{"formula": "ZrSiO4", "sg": "I41/a", "case": "on the lattice of ZrGeO4", "xc": "PBEsol", "min. optical phonon freq. at Γ (imag. as negative) [cm-1]": 177.0, "mean high-frequency relative permittivity": 4.691, "polarization-averaged long-wavelength refractive index": 2.166, "birefringence (n_e − n_o)": -0.026, "measured": "unstrained ZrSiO4 (zircon, I41/amd): electronic permittivity 3.84 (above 10^12 Hz), refractive index 1.94 (single crystal, at 589 nm), size of the birefringence 0.053 (at 589 nm)"}
{"formula": "hexagonal CdTe", "xc": "r2SCAN", "bulk modulus B [GPa]": 41, "measured": "CdTe (F-43m): bulk modulus 42.1 GPa"}
{"formula": "BrCrO", "case": "freestanding sheet", "xc": "HSEsol", "remark": "doubtful: the step to a band edge, which was taken from another method's bands, may not hold here", "calculated energy band gap [eV]": 2.78}
{"formula": "TaRuRhAl", "sg": "P4mm", "xc": "PBEsol", "remark": "without LO-TO splitting", "ω_max(Γ) [cm-1]": 340}
{"formula": "MoReS2Se2", "sg": "#187", "case": "+1% biaxial strain parallel to (0001)", "xc": "LDA", "DOS near E_F (about ±0.2 eV) [states/eV per atom]": 0.550}
{"formula": "CGe3Si2", "sg": "#44", "case": "+3% strain applied along the [001] axis", "xc": "LDA", "DOS near E_F (about ±0.2 eV) [states/eV per atom]": 0.080, "elastic strain energy [meV atom⁻¹]": 6.321, "stress along the uniaxial loading direction (positive for tension) [GPa]": 3.965}
{"formula": "STeW", "sg": "#160", "case": "at p = 4 GPa", "xc": "PBE0", "calculated E_g (direct) [eV]": 2.555}
{"formula": "TiW", "sg": "#221", "case": "-1.2% strain applied along the [111] axis", "xc": "EAM (force field)", "elastic strain energy [meV atom⁻¹]": 2.483, "stress along the uniaxial loading direction (positive for tension) [GPa]": -4.059}
{"formula": "ScGa3O6", "sg": "Cm", "case": "+1% biaxial strain in the (001) plane", "xc": "PBEsol", "remark": "doubtful", "directional harmonic mean hole mass ⟨1/m_h*⟩⁻¹ [m₀]": 1.159}
{"formula": "CdMg2O4Zn", "sg": "#123", "xc": "optB88-vdW", "mean atomic volume [A^3/atom]": 11.0}
{"formula": "Cd3Hg3S4Se2", "sg": "#8", "case": "+1.6% strain applied along the [100] axis", "xc": "PBEsol", "elastic strain energy [meV atom⁻¹]": 0.940, "stress along the uniaxial loading direction (positive for tension) [GPa]": 0.736}
{"formula": "orthorhombic InS", "xc": "PBEsol", "lattice parameter a [Å]": 4.383, "lattice constant b [Å]": 10.68, "c-axis length [Å]": 3.949, "density ρ [g/cm3]": 5.279, "average distance from each atom to its closest neighbor [Å]": 2.516, "measured": "a = 4.443, b = 10.642, c = 3.94 Å (diffraction, on the paper's own axes), density 5.2 g/cm³ (orthorhombic, 298 K)"}
{"formula": "FeNi3GaAl3", "sg": "P4mm", "xc": "LDA", "calculated energy band gap [eV]": 0.00}
{"formula": "AuMgSn", "sg": "#216", "case": "keeping the MgCuSn lattice", "xc": "PBEsol", "DOS near E_F (about ±0.2 eV) [states/eV per atom]": 0.303, "mean Fermi speed [10⁵ m/s]": 11.32}
{"formula": "HfO6TiZr", "sg": "#156", "xc": "SCAN", "remark": "doubtful: it includes the strain energy of another functional's geometry", "formation energy [eV per atom]": -3.58}
{"formula": "CCrTaTi", "sg": "#164", "case": "keeping the TaVCrC lattice", "xc": "WC", "DOS near E_F (about ±0.2 eV) [states/eV per atom]": 0.845}
{"formula": "HfIr2Si4Ti", "sg": "#6", "xc": "SCAN", "DOS near E_F (about ±0.2 eV) [states/eV per atom]": 0.498}
{"formula": "La2FeAlO6", "sg": "P4/mmm", "xc": "PBEsol", "mean atomic volume [A^3/atom]": 10.9}
{"formula": "MnCoAlSi", "sg": "F-43m", "case": "+1.5% uniaxial strain along [111]", "xc": "optB88-vdW", "calculated energy band gap [eV]": 0.00}
{"formula": "low cristobalite (O2Si)", "xc": "PBE", "calculated energy band gap [eV]": 5.62, "measured": "O2Si (amorphous, fused silica): band gap 9.0 eV (298 K)"}
{"formula": "CoMo2NiSi2", "sg": "#166", "xc": "LDA", "mean atomic volume [A^3/atom]": 14.0}
{"formula": "Cd2SeTe", "sg": "P-3m1", "xc": "r2SCAN", "DOS near E_F (about ±0.4 eV) [states/eV per atom]": 0.191}
{"formula": "ordered In0.5Ga0.5", "sg": "#39", "case": "-1.2% strain applied along the [001] axis", "xc": "PBEsol+D3(BJ)", "calculated energy band gap [eV]": 0.00}
{"formula": "InSSbTe2", "case": "freestanding sheet", "xc": "LDA", "calculated E_g (direct) [eV]": 0.846}